Computed values

Pd₄Cu₃Ga₂ (P3̄m1), (101̄0) facet, 14.5 Å thick / DFT-LDA / density of states within about 0.2 eV of the Fermi energy: 0.293 states/eV per atom
YAgIn5 (P4/mmm) / r2SCAN meta-GGA / cell length a: 4.817 angstrom / unit-cell parameter c: 7.417 angstrom
Zn8S4Se3Te (P3m1), P substituting for S (site 3 of 4), 1 in 12 / GGA-PBEsol (remark: doubtful) / net spin magnetisation per cell: 0.496 μB / largest single-site spin moment (m_max): 0.067 μB
Cu2Al5 (R-3m), Sn substituting for Al (next to 12 Al), 1 in 35 / DFT-LDA (remark: doubtful: it includes the strain energy of another functional's geometry) / ΔE_sub: 0.83 eV
P (Amm2), neutral H interstitial, 24-atom cell, from the pure elements / r2SCAN+D3(BJ) / E_form: 0.67 eV
In₂Al₃PAs₄ (Cm), (010) facet, 6.1 Å thick / HSE12 / calculated direct band gap: 1.515 eV
MgPSe₃ (R3̄), isolated sheet, 3-layer slab / MVS / calculated band-gap energy: 2.77 eV
H3OBr (R3m), sheet, 1 layer / HSE06+D3 (remark: doubtful) / electron affinity χ: 2.13 eV
Mg₂Sc₆CO (Fm3̄m), neutral vacant oxygen site, supercell of 40 atoms / HSE06 hybrid DFT / density of states within about 0.4 eV of the Fermi energy: 0.556 states/eV per atom
Li₂PtF₆ (P4₂/mnm), neutral vacant fluorine site (site 1 of 2), supercell of 36 atoms / r2SCAN meta-GGA / net spin magnetisation per cell: 1 μB / largest single-site spin moment (m_max): 0.499 μB
Pd₄CuSn (C2/m), neutral vacant copper site, supercell of 36 atoms / GGA-PBEsol / density of states within about 0.4 eV of the Fermi energy: 0.506 states/eV per atom
SrPt3Ga4 (P4/mmm), Ni substituting for Pt (5-fold site), 8.33% Ni / r2SCAN+SOC / density of states within about 0.4 eV of the Fermi energy: 0.411 states/eV per atom
LiYF₄ (I4₁/a), (101) facet, 9.3 Å thick / optB88-vdW (remark: doubtful: the cell's symmetry or starting geometry may have kept it from a lower structure) / electron affinity χ: 1.78 eV
ErCuSi (P6₃/mmc) / GGA-PBEsol / DOS spin polarization near E_F: -76.42 % / largest single-site spin moment (m_max): 2.643 μB; vs observed: ordered moment 9.1 μB (for Er, neutron powder diffraction)
AgVF₆ (C2/m), (100) facet, 11.8 Å thick / HSE06 hybrid DFT / electron affinity χ: 6.46 eV
Zr₇C₂N₅ (C2/m), neutral hydrogen interstitial, 42-atom supercell, referenced to the pure elements / PET-OMat-S (machine-learned potential) / E_form: 0.97 eV
Zr₃W₃N₄ (C2), (100) facet, 7.8 Å thick / GGA-PBEsol / workfunction: 3.52 eV
ZrTi₂Se₆, isolated sheet / r2SCAN+D3(BJ) / electron affinity χ: 5.42 eV
Ti₂Ru₃Ni₂Al₃ (P4mm) / HISS / density of states within about 0.2 eV of the Fermi energy: 0.171 states/eV per atom
NbVN₂ (Imm2) / MACE-MPA-0 (machine-learned potential) / mean atomic volume: 10.0 Å3/atom
scheelite-type ScVO₄ (I4₁/a), (101) facet, 4.4 Å thick / HSE06 hybrid DFT / electron affinity χ: 3.46 eV
ZrS₂ (R3̄m), isolated sheet, 3-layer slab / r2SCAN+D3(BJ)-ATM / directionally averaged hole effective mass (harmonic mean): 0.295 m0
AuSnBi (R3) / r2SCAN meta-GGA / density of states within about 0.4 eV of the Fermi energy: 0.453 states/eV per atom
Sc₃GeN₂ (P6₃/mmc), neutral vacant scandium site (3-fold site), supercell of 36 atoms / DFT-LDA / density of states within about 0.4 eV of the Fermi energy: 0.216 states/eV per atom